When ferroelectric LiTaO3(11-20) surface (10.3 Å film) is calculated with DFT (PBE), the E_vac − E_CBM is 3.5 eV.

When a Sn atom occupying an Al lattice site in Ti4Al2CN (space group P-3m1, No. 164) (1 in 8) is calculated with PET-OMAD-S (machine-learned potential), the energy of substitution is -0.2 eV.

We ran WC on Ba2HgBi2 (space group Ibam) and found that its D(E) averaged from about 0.4 eV below to about 0.4 eV above E_F is 0.262 states/eV per atom.

When a neutral Si interstitial in SiGe (space group Cm) (36-atom cell) is calculated with r2SCAN meta-GGA, the calculated largest E_g near the Fermi energy is 0.491 eV and the calculated ε(lowest unoccupied) − ε(highest occupied) is 0.000 eV. Experiment gives Si0.5Ge0.5 (alloy, amorphous) an optical gap of 1.43 eV (film, hydrogenated a-Si,Ge:H, about 50 at.% Ge, magnetron sputtered, Tauc plot).

We ran PET-MAD-S 1.6 (machine-learned potential) on Br substituting for Se in TiMoSeTe3 (space group P3m1) (1 in 4) (remark: doubtful: it includes the strain energy of another functional's geometry) and found that its energy of substitution is 0.7 eV.

When CoPdNi (space group P3m1) is calculated with DFT (PBEsol), the D(E) averaged from about 0.4 eV below to about 0.4 eV above E_F is 1.182 states/eV per atom, the spin polarisation near the Fermi level is -66.63 % and the highest spin magnetic moment among all atomic sites is 1.864 μB.

We ran r2SCAN+SOC on TiRuO4(100) surface (space group P-42_1m, No. 113) (9.3 Å film) (remark: doubtful: it includes the strain energy of another functional's geometry) and found that its surface formation energy is 1.4 J/m^2.

When NiFe (space group P4mm, No. 99) is calculated with EAM (force field), the cell volume per atom is 11 Å3/atom. In experiments on NiFe (P4/mmm), the volume is 11.49 Å³/atom (diffraction).

We ran AM05 on AuAgIn (space group F-43m, No. 216) (remark: doubtful) and found that its D(E) averaged from about 0.4 eV below to about 0.4 eV above E_F is 0.357 states/eV per atom.

When InGa3P2As2 (space group Pm) is calculated with GFN1-xTB (tight binding), the modulus of rigidity (Hill average) is 31.46 GPa, the VRH Young's modulus is 81.50 GPa, the formation energy referenced to the Pmn21 phases of In2PAs and Ga2PAs is -124.6 meV/atom, the ν_H is 0.295, the empirical Vickers hardness estimate is 4.751 GPa and the longitudinal sound speed in the polycrystalline material is 4.795 km/s.

When a sheet of MgSnI6 is calculated with HSE06 hybrid DFT, the E_vac − E_CBM is 5.3 eV.

We ran DFT-LDA on the (100) surface of KAlF4 (space group I-4m2) (18.3 Å film) (remark: doubtful: it includes the strain energy of another functional's geometry) and found that its surface formation energy is 0.2 J/m^2.

When an ultrathin sheet of ordered Bi2Se0.5Te2.5 (space group P2/m, No. 10) (2 layers) is calculated with DFT-LDA, the E_vac − E_CBM is 4.8 eV.

We ran GFN1-xTB (tight binding) on the neutral vacancy in Ge-IV (32-atom cell) and found that its D(E) averaged from about 0.4 eV below to about 0.4 eV above E_F is 0.313 states/eV per atom.

We ran DFT (PBEsol) on ZrTaW2Si8 (space group C222, No. 21) and found that its theoretical density is 8.369 g cm⁻³, its mean NN distance is 2.529 Å, its a is 8.403 Å, its unit-cell parameter b is 8.620 Å, its lattice constant c is 4.736 Å and its Zr–neighbour distance averaged over the 14 closest atoms is 2.856 Å.

When a Cl atom occupying a S lattice site (site 2 of 5) in a sheet of ordered Hf0.4Zr0.6S2 (1 in 20) is calculated with DFT (PBE), the energy of substitution is -0.3 eV.